First-principles data

compound & symmetry & case & theory & calculated band gap [eV] & experiment \\
\hline
orthorhombic ordered In0.5Ga0.5N & Pmn2_1, orthorhombic & - & GW (G0W0@PBE) & 0.84 & In0.5Ga0.5N (alloy, wurtzite, P63mc): band gap = 1.75 eV (film, 295 K, optical absorption) \\
orthorhombic HfO4Sr2 & Pbam, orthorhombic & - & PBE0@PBE & 5.84 & - \\
orthorhombic Cd2MgS3 & Imm2, orthorhombic & (010) facet, 6.1-Å-thick slab & HSE06@PBE & 3.15 & - \\
rhombohedral GeMg2O6Ti & R3, rhombohedral & - & hybrid DFT (HSE06) & 5.09 & - \\
WZ InP & - & (10-10) facet, 3.6-Å-thick slab & HSE06@PBE & 2.53 & InP (P63mc): band gap = 1.42 eV (nanostructure, 300 K, photoluminescence) \\
TeMoO6 & P4/mmm & - & HSE06@PBE & 2.07 & - \\
scheelite-type O4PbW & I4_1/a, tetragonal & (001) facet, 9.2-Å-thick slab & DFT-PBEsol & 3.12 & bulk O4PbW (I41/a): optical gap = 3.8 eV (Urbach fit of room-temperature absorption edge) \\
trigonal Mo2W & P-3m1, trigonal & (0001) facet, 8.2-Å-thick slab & DFT (r2SCAN) & 0.00 & - \\
monoclinic Al2AsBiO6 & Pm, monoclinic & - & PBE0@PBE & 5.26 & - \\
rutile-type O2Si & - & (100) facet, 16.9-Å-thick slab & revPBE+D3(BJ) & 4.67 & bulk O2Si (P42/mnm): optical gap = 8.75 eV (single crystal, 290 K, optical absorption threshold) \\
tetragonal ordered CsCl0.2Br0.8 & I4/m, tetragonal & (100) facet, 11.3-Å-thick slab & DFT-PBEsol & 4.10 & - \\
Sn2S3Se & C2/m & sheet, 1 layer & PBEsol+D3(BJ) & 1.07 & - \\
monoclinic PdSSe & P2_1/c, monoclinic & (010) facet, 11.4-Å-thick slab & vdW-DF2 & 0.00 & bulk PdSSe (PdS2 type): band gap = 0.65 eV \\
hcp Tc & - & (10-10) facet, 14.1-Å-thick slab & rev-vdW-DF2 & 0.00 & bulk Tc (hcp, P63/mmc): band gap = 0 eV (a metal, no gap) \\
Br2Cd & - & 2D slab & DFT-PBEsol & 3.33 & - \\
orthorhombic NiSi & Pmmn, orthorhombic & (010) facet, 6.5-Å-thick slab & LDA (VWN) & 0.00 & bulk NiSi (Pnma): band gap = 0 eV (a metal, no gap) \\
BeSnP2 & I-42d & - & HSE06@PBE & 1.53 & - \\
rhombohedral Cl6CrV & R3, rhombohedral & - & rev-vdW-DF2 & 0.00 & - \\
2H-CSi & P6_3mc, hexagonal & (10-10) facet, 13.3 Å thick hydrogen-passivated film & PBE+D4 & 2.60 & bulk CSi (2H, P63mc): band gap = 3.2 eV \\
orthorhombic ordered Zr0.5Ti0.5GeSi & F222, orthorhombic & (110) facet, 4.3-Å-thick slab & DFT (LDA) & 0.00 & - \\
tetragonal ordered Sc0.75In0.25N & I4/mmm, tetragonal & (100) facet, 11.3-Å-thick slab & HSE03 & 2.09 & - \\
cubic AlN & Fm-3m, cubic & - & GW (G0W0@PBE) & 6.26 & AlN (phase not stated): band gap = 6.2 eV (298 K, second group's measurement, ±0.1 eV, optical absorption) \\
β-N4Si3 & P6_3/m, hexagonal & - & PBE0@PBE & 6.49 & N4Si3 (amorphous): band gap = 5.0 eV (approximate value) \\
ScAgS2 & R3m & - & hybrid DFT (HSE06) & 2.11 & - \\